TaNbN2 in Imm2, No. 44, +2% [001] uniaxial strain by AM05 → mean atomic volume 10.8 Å^3/atom
BaSrHfZrO6 in Pmmm, No. 47, shear strain of +2.25% between the [001] and [010] directions by GGA-PBEsol (remark: doubtful: the cells may differ in a second way, such as a distortion that only some of them made, so their differences needn't come from the stated change) → directional harmonic mean hole mass ⟨1/mh*⟩⁻¹ 1.198 m_e, strain energy -0.905 meV atom⁻¹, shear stress τ 2.004 GPa
SnGe3Te4 in R-3m by GGA-PBE → θD from the mean sound velocity 263.8 K
GST124, isolated sheet by MS2 (remark: doubtful) → valence band maximum below the vacuum level 5.17 eV
W2S3Te in Pmc2_1, No. 26, -3.6% axial strain along [100] at fixed cross-section by r2SCAN+rVV10 → calculated smallest valence-to-conduction band gap at the same k-point 1.221 eV
Al3Ga2N3As2 in Cm, No. 8 by PET-OMat-S (machine-learned potential) → mean atomic volume 15.0 Å^3/atom
zirconium titanate in Cmmm, No. 65, biaxially strained by +1.6% in the (100) plane by HSE → calculated smallest valence-to-conduction band gap at the same k-point 3.755 eV [experiment: unstrained ZrTiO4 (alloy, Pbcn): band gap = 3.65 eV (diffuse reflectance at room temperature)]
Ge4P2BrCl, isolated sheet, +6% in-plane uniaxial strain perpendicular to the shortest lattice vector by GGA-PBEsol → calculated band gap Eg 1.03 eV
HfTi3Si4 in Pm by GGA-PBEsol (remark: doubtful: it includes the strain energy of another functional's geometry) → E_f -0.84 eV/atom
Sb4Se3Te3 in P2/m by HSEsol (remark: doubtful: the step to a band edge, which was taken from another method's bands, may not hold here) → calculated band gap Eg 0.00 eV [experiment: Sb2Se1.5Te1.5 (alloy): optical gap = 0.09 eV (optical properties)]
GeTi3O8 in P312, No. 149 by GGA-PBEsol (remark: without LO-TO splitting) → highest phonon wavenumber at q = 0 (without LO–TO splitting) 1015 1/cm
In3Al4P3As4 in R3m, +1.6% biaxial strain in the (0001) plane by GGA-PBEsol → electron band mass 0.08 m_e
Li8VO6 in R-3, +1% biaxial strain in the (0001) plane by SCAN → calculated band gap Eg 0.00 eV
L10 iron palladium, pressure: 1.5 GPa by r²SCAN → N(E) within ~0.2 eV of EF 0.575 states/eV per atom, ⟨vF⟩ 5.610 10⁵ m/s, spin polarisation of the electronic states near the Fermi level -56.26 %, largest atomic spin magnetic moment 3.155 μB [experiment: FePd (P4/mmm) at ambient pressure: ordered moment = 3.01 μB (for Fe, extrapolated from room temperature to 0 K, by neutron diffraction)]
hexagonal dicobalt germanide by MACE-MPA-0 (machine-learned potential) → mean atomic volume 11.7 Å^3/atom
Ta3AlC2 in P63/mmc, +1.2% biaxial strain in the (10-10) plane by r²SCAN → calculated band gap Eg 0.00 eV
InAlN2 in Cm, No. 8 by RPBE → calculated smallest valence-to-conduction band gap at the same k-point 1.064 eV [experiment: Al0.5In0.5N (alloy, wurtzite, P63mc): optical gap = 2.56 eV (film, sputtered on sapphire, degenerate n-type 10^20-10^21 cm-3, Burstein-Moss shifted)]
Zn4Te3S in Cm, +2% uniaxial strain along [010] by MS2 → calculated band gap Eg 0.88 eV
WMoTe4, sheet by HSEsol (remark: doubtful: this k-mesh is coarse for a metal) → work function Φ 4.68 eV
Hg4SSeTe2 in P-42m, No. 111 by PET-OMat-S+D3(BJ) (machine-learned potential) → E_f -0.12 eV/atom
Al3P2Sb in P3m1, No. 156 by r²SCAN → elastic stiffness c33 155.2 GPa, elastic stiffness c44 37.41 GPa, ν_VRH 0.258, Vickers hardness predicted by an empirical model 6.555 GPa, longitudinal wave velocity of the polycrystalline aggregate 6.501 km/s, transverse acoustic velocity vT in polycrystalline form 3.712 km/s
PbSiC2 in P63mc by GGA-PBE → mean atomic volume 14.5 Å^3/atom
K2SeBr6 in Fm-3m, -1% uniaxial strain along [110] by GGA-PBE (remark: doubtful) → electron band mass 0.39 m_e
CsRbLi4Cl6 in C2/m, No. 12, biaxially strained by -1% in the (001) plane by GGA-PBE → directional harmonic mean hole mass ⟨1/mh*⟩⁻¹ 1.248 m_e, strain energy 0.883 meV atom⁻¹, avg. in-plane stress (+ = tension) -0.488 GPa
LaScNb2O8 in I-4, No. 82, +1.5% [001] uniaxial strain by GGA-PBEsol → mean atomic volume 12.3 Å^3/atom
MgHg2S3 in P3m1 by GW (G₀W₀@PBE) → calculated smallest valence-to-conduction band gap at the same k-point 0.767 eV
BaSrTiSnO6 in Pmmm, No. 47 by GGA-PBE → unit-cell parameter a 4.075 angstrom, lattice constant b 5.730 angstrom, c 5.750 angstrom, D_calc 6.030 g/cm³, average nearest-neighbor distance ⟨dNN⟩ 2.171 angstrom, shortest center-to-vertex distance in the O coordination polyhedron 1.976 angstrom
KHgCl3 in Pm-3m, No. 221, pressure: 0.5 GPa by RPBE → mean atomic volume 31.5 Å^3/atom
CdHgSeTe in P3m1, No. 156, -1.5% [0001] uniaxial strain by Stillinger-Weber (force field) → lowest zone-centre optic mode frequency (negative when imaginary) 52.17 1/cm
Ba2RuO4 in I4/mmm, No. 139, lattice fixed to that of Sr2RuO4 by GGA-PBE → calculated band gap Eg 0.00 eV
wurtzite InP in P63mc, +1% biaxial strain in the (0001) plane by Vashishta (force field) → strain energy 1.815 meV atom⁻¹, avg. in-plane stress (+ = tension) 1.106 GPa
LiAgIn2S4 in I-4, on the lattice of LiAgIn2Se4 by PBE0@PBE → calculated smallest valence-to-conduction band gap at the same k-point 2.727 eV